Computed values

* KLaSTe (space group No. 160): PET-MAD-S 1.6 (machine-learned potential) (remark: without LO-TO splitting) highest zone-center phonon frequency 204 cm-1
* TiO₂ (anatase): HSE06+D3(BJ) (remark: without LO-TO splitting) highest zone-center phonon frequency 656 cm-1; vs measured: highest zone-centre phonon 639 cm⁻¹ (anatase, powder, Raman)
* SrPdTe (space group No. 216): PET-OMat-S (machine-learned potential) (remark: without LO-TO splitting) highest zone-center phonon frequency 136 cm-1
* La₆As₃P (space group No. 8): r²SCAN (remark: without LO-TO splitting) highest zone-center phonon frequency 246 cm-1
* Li₂TlI₃ (space group No. 115): PET-MAD-S 1.6 (machine-learned potential) (remark: without LO-TO splitting) highest zone-center phonon frequency 345 cm-1
* CsBaF₃ (space group No. 161), on the lattice of FrBaF3: r²SCAN (remark: without LO-TO splitting) highest zone-center phonon frequency 367 cm-1
* Na₂NiBr₅ (space group No. 107): PBEsol (remark: without LO-TO splitting) highest zone-center phonon frequency 287 cm-1
* Ni₇Cu (space group No. 225): MACE-MPA-0 (machine-learned potential) (remark: without LO-TO splitting) highest zone-center phonon frequency 280 cm-1
* Cs2GeCl5Br (space group I4mm): PBEsol (remark: without LO-TO splitting) highest zone-center phonon frequency 296 cm-1
* Pb₂MnTeO₆ (space group No. 225): r²SCAN (remark: not the ground state; without LO-TO splitting) highest zone-center phonon frequency 691 cm-1
* BiTeS (space group C2/m), +2.4% uniaxial strain along [010]: PBEsol (remark: without LO-TO splitting) highest zone-center phonon frequency 182 cm-1
* ScIn₂S₄Br (space group No. 12), on the lattice of ScBi2S4Br: PBEsol (remark: doubtful: it relaxed to a cell whose proportions differ from the given one's by over 8%; without LO-TO splitting) highest zone-center phonon frequency 273 cm-1
* VMoF₆ (space group No. 148), +2.25% uniaxial strain along [11-20]: PBEsol (remark: without LO-TO splitting) highest zone-center phonon frequency 505 cm-1
* rutile MgF₂ (space group No. 136): PBEsol (remark: without LO-TO splitting) highest zone-center phonon frequency 507 cm-1; vs measured: highest zone-centre phonon 511.2 cm⁻¹ (rutile, single crystal, 300 K, Raman spectroscopy)
* In3Ga (space group Pm-3m): PET-OMAD-S (machine-learned potential) (remark: without LO-TO splitting) highest zone-center phonon frequency 116 cm-1
* Ga₃AlP₂Sb₂ (space group No. 160): r²SCAN (remark: without LO-TO splitting) highest zone-center phonon frequency 431 cm-1
* W₃MoRu₂ (space group No. 65): PBEsol (remark: without LO-TO splitting) highest zone-center phonon frequency 250 cm-1
* Al₄P₂AsSb (space group No. 38), +1.5% biaxial strain in the (001) plane: PBEsol (remark: without LO-TO splitting) highest zone-center phonon frequency 402 cm-1
* PbSnSeS (space group No. 25), +3% biaxial strain in the (100) plane: SevenNet-l3i5 (machine-learned potential) (remark: without LO-TO splitting) highest zone-center phonon frequency 206 cm-1
* Cs3RbTe2 (space group P-4m2), at 0.5 GPa: PBEsol (remark: without LO-TO splitting) highest zone-center phonon frequency 87 cm-1
* NbRhNi (space group No. 194): HSE06 (remark: without LO-TO splitting) highest zone-center phonon frequency 265 cm-1
* Hf₂ZrSSe₅ (space group No. 8), -2% biaxial strain in the (001) plane: r2SCAN+D3(BJ) (remark: without LO-TO splitting) highest zone-center phonon frequency 306 cm-1
* Sr₄OSe₃ (space group No. 47): PBEsol (remark: without LO-TO splitting) highest zone-center phonon frequency 236 cm-1
* ZrMoTe₄ (space group No. 59): rVV10 (remark: without LO-TO splitting) highest zone-center phonon frequency 227 cm-1
* TaMoSSe₃ (space group No. 156): r2SCAN+D3(BJ) (remark: without LO-TO splitting) highest zone-center phonon frequency 424 cm-1
* MgIn2SnAs4 (space group I-42m): CHGNet 0.3.0 (machine-learned potential) (remark: without LO-TO splitting) highest zone-center phonon frequency 204 cm-1
* KLuO₂ (space group No. 194): AM05 (remark: without LO-TO splitting) highest zone-center phonon frequency 495 cm-1
* K₂TlVSe₄ (space group No. 121), +2% uniaxial strain along [001]: PBEsol (remark: without LO-TO splitting) highest zone-center phonon frequency 370 cm-1
* InP₂O₄Br (space group No. 123): LDA (remark: without LO-TO splitting) highest zone-center phonon frequency 594 cm-1
* Au4Al3 (space group I4/mmm): r²SCAN (remark: without LO-TO splitting) highest zone-center phonon frequency 348 cm-1
* BeCd4SSe4 (space group Imm2): PBEsol (remark: without LO-TO splitting) highest zone-center phonon frequency 460 cm-1
* KBe₂BO₃F₂ (space group No. 155), -2.25% biaxial strain in the (10-10) plane: r²SCAN (remark: without LO-TO splitting) highest zone-center phonon frequency 1340 cm-1